Q: What does HSE06 give for SrCu2GeO4 (P3221)?
A: The theoretical minimum direct band gap is 2.210 eV and the 50th-percentile optical transition energy is 8.433 eV.

Task: estimate the TASK result for orthorhombic KTlCdSiS4 (I222).
Answer: theoretical minimum direct band gap 4.065 eV

Task: estimate the HSE06 result for triclinic AlPS2Se2 (P1).
Answer: theoretical minimum direct band gap 3.152 eV, directionally averaged hole effective mass (harmonic mean) 0.961 m_0, modulus of rigidity (Hill average) 15.46 GPa, Young's modulus E in the Hill approximation 37.61 GPa, Poisson's ratio (Hill) 0.216 and polycrystalline P-wave velocity 3.722 km s⁻¹

Task: estimate the HSE06 result for trigonal CdZrF6 (cadmium zirconium fluoride) (P-31c) (-1% equibiaxial strain in (0001)).
Answer: theoretical minimum direct band gap 8.129 eV

Task: estimate the r²SCAN+D3(BJ) result for trigonal In7GaTe3Se5 (P3m1) (+3% equibiaxial strain in (0001)) (remark: doubtful: the gap is so narrow that the bands may be crossed or inverted).
Answer: theoretical minimum direct band gap 0.182 eV

Q: What does r²SCAN+D3(BJ) give for C2ClNO (P-1)?
A: The theoretical minimum direct band gap is 3.628 eV.

Q: What does LDA give for Ba4Ta2O9 (P63/m) (at 12 GPa)?
A: The theoretical minimum direct band gap is 4.030 eV.

Task: estimate the LDA result for orthorhombic BN (Fmm2) ([100], [010] shear strain component = +3%) (remark: doubtful: the k-points may have missed a band edge, or a crossing of bands).
Answer: theoretical minimum direct band gap 4.383 eV
When BN (hexagonal (layered), P63/mmc) is measured, the smallest direct gap is 6.42 eV (film, 300 K, photocurrent excitation spectroscopy).

Q: What does TASK give for Na3ClI2 (Imm2)?
A: The theoretical minimum direct band gap is 6.932 eV.

Task: estimate the PBEsol+D3 result for monoclinic C4H9NO4Se (Pc) (1 GPa).
Answer: theoretical minimum direct band gap 3.969 eV

Q: What does PBEsol give for orthorhombic PbAu2SiS4 (I222) (remark: doubtful: it relaxed to a cell whose proportions differ from the given one's by over 8%)?
A: The theoretical minimum direct band gap is 0.941 eV.

Task: estimate the r2SCAN result for BeZnHg3Te5 (Pm) (-3% biaxial strain in the (001) plane, other dimensions held).
Answer: theoretical minimum direct band gap 0.419 eV